DFT results

Ti5Se4 in #87
functional: r²SCAN
rms vibrational amplitude of titanium along a single axis at T = 298 K: 0.079 Å
rms vibrational amplitude of selenium along a single axis at T = 298 K: 0.078 Å

Ag2GaBO4 in I-4
functional: r²SCAN
optical permittivity ε_opt: 4.51
ε0 − ε∞: 6.57
refractive index: 2.12
birefringence magnitude: 0.035
sub-bandgap reflectance: 0.129
αe: 11.6 Å³ per formula unit

MoAlO4 in #65, at 300 K
functional: r2SCAN+U
frequency below which phonons contribute 50% of κL: 124 cm-1
frequency below which phonons contribute 90% of κL: 314 cm-1

AlSr3SbO7 in #107
functional: r²SCAN
static k value: 15.6

Ba7SnB6O18 in #148
functional: r²SCAN
remark: without LO-TO splitting
top zone-centre optical mode: 1316 cm-1

MoV2TiO6 in #146
functional: r2SCAN+U and HSE06
maximum longitudinal piezoelectric modulus e: 1.62 C m⁻²
largest longitudinal piezoelectric modulus d: 30.6 pC/N
largest shear piezoelectric strain coefficient: 62.8 pC/N
absolute value of the hydrostatic piezoelectric charge coefficient: 0.3 pC/N
largest longitudinal open-circuit electric field per unit uniaxial stress: 106 mV m/N
maximum k_t²: 4.7 %

weberite lead pyroantimonate in #46, holes
functional: HSE06 + SOC
absolute Seebeck coefficient S(T = 600 K) at doping level N = 1e+18 cm⁻³: 788 μV/K
absolute Seebeck coefficient S(T = 600 K) at doping level N = 1e+19 cm⁻³: 590 μV/K
absolute Seebeck coefficient S(T = 600 K) at doping level N = 1e+20 cm⁻³: 392 μV/K
absolute Seebeck coefficient S(T = 600 K) at doping level N = 1e+21 cm⁻³: 194 μV/K

Cs2MoO2S2 in P21/c
functional: r2SCAN+rVV10
remark: without LO-TO splitting
top zone-centre optical mode: 901 cm-1

Cs2Mg(H2P2O7)2·2H2O in P-1, electrons
functional: r2SCAN + SOC
absolute Seebeck coefficient S(T = 600 K) at doping level N = 1e+18 cm⁻³: -495 μV/K
absolute Seebeck coefficient S(T = 600 K) at doping level N = 1e+19 cm⁻³: -299 μV/K
absolute Seebeck coefficient S(T = 600 K) at doping level N = 1e+20 cm⁻³: -125 μV/K

GaAgGeSe4 in #82
functional: r2SCAN+rVV10 and r2SCAN
maximum thickness-shear electromechanical coupling coefficient k²: 1.1 %
maximum effective transverse piezoelectric coefficient e31,f: 0.20 C m⁻²
max. energy harvesting FoM: 0.47 GPa

tetragonal Cu3YBa2O6
functional: PBEsol+U
highest polar longitudinal optical phonon frequency: 648 cm-1

LaGa3(BO3)4 in R32
functional: r²SCAN
remark: signs depend on the cell's orientation
piezoelectric polarisation per unit strain, e11: 1.04 C m⁻²
piezoelectric polarisation per unit strain, e14: -0.32 C m⁻²

Cd2Os2O7 in Fd-3m
functional: r²SCAN
calculated bandgap: 0.36 eV
experimental value: band gap = 0.08 eV (pyrochlore, resistivity)

nickel(II) hexacyanoplatinate(IV) in #225
functional: HSE06
optical permittivity ε_opt: 2.41
refractive index: 1.55
birefringence magnitude: 0.000
sub-bandgap reflectance: 0.047
αe: 21.5 Å³ per formula unit

KSmPdO3 in C2/m, at 300 K
functional: r²SCAN
percentage ratio of third-order to harmonic forces under classical thermal sampling: 18
percentage contribution of four-phonon processes to the scattering of heat-carrying phonons: 8
off-diagonal contribution to lattice thermal conductivity in percent: 7

VSiO(PO4)2 in P4/ncc
functional: r2SCAN+U
rms vibrational amplitude of vanadium along a single axis at T = 0 K: 0.039 Å
rms vibrational amplitude of silicon along a single axis at T = 0 K: 0.042 Å
rms vibrational amplitude of phosphorus along a single axis at T = 0 K: 0.040 Å
rms vibrational amplitude of oxygen along a single axis at T = 0 K: 0.060 Å

InAuSe2 in #121
functional: r2SCAN+rVV10
E above hull: 16 meV/atom
cohesive energy Ec: 3.39 eV/atom
ρ_calc: 7.04 g/cm³
SOC-corrected formation energy: -0.417 eV/atom

AlMg2SbO6 in #146
functional: r²SCAN
maximum longitudinal piezoelectric modulus e: 0.66 C m⁻²
largest longitudinal piezoelectric modulus d: 2.5 pC/N
largest shear piezoelectric strain coefficient: 3.0 pC/N
absolute value of the hydrostatic piezoelectric charge coefficient: 0.8 pC/N
largest longitudinal open-circuit electric field per unit uniaxial stress: 22.9 mV m/N
maximum k_t²: 1.2 %

SnAlAgS4 in #74
functional: HSE06 + SOC
σ/τ at zero doping and T = 900 K: 0.0020 ×10¹⁸ per Ω m s

Ga2BiSe4 in #126, at 600 K
functional: r2SCAN+rVV10
lattice thermal conductivity along the a axis within a single 100 nm grain: 0.79 W/m·K
b-axis lattice thermal conductivity of a single 100 nm grain: 0.79 W/m·K
phonon thermal conductivity in the c direction inside one 100 nm grain: 1.7 W/m·K

Ta6Ca4O19 in #197
functional: HSE06
optical permittivity ε_opt: 3.82
refractive index: 1.95
birefringence magnitude: 0.000
sub-bandgap reflectance: 0.104
αe: 45.9 Å³ per formula unit

BiLaBa2O6 in #148
functional: r²SCAN
remark: without LO-TO splitting
top zone-centre optical mode: 648 cm-1

6H-CrBaO3
functional: r2SCAN+U
remark: has imaginary modes; without LO-TO splitting
top zone-centre optical mode: 724 cm-1

Cu2SO4 in Fddd
functional: r2SCAN and r2SCAN+rVV10
highest polar longitudinal optical phonon frequency: 1184 cm-1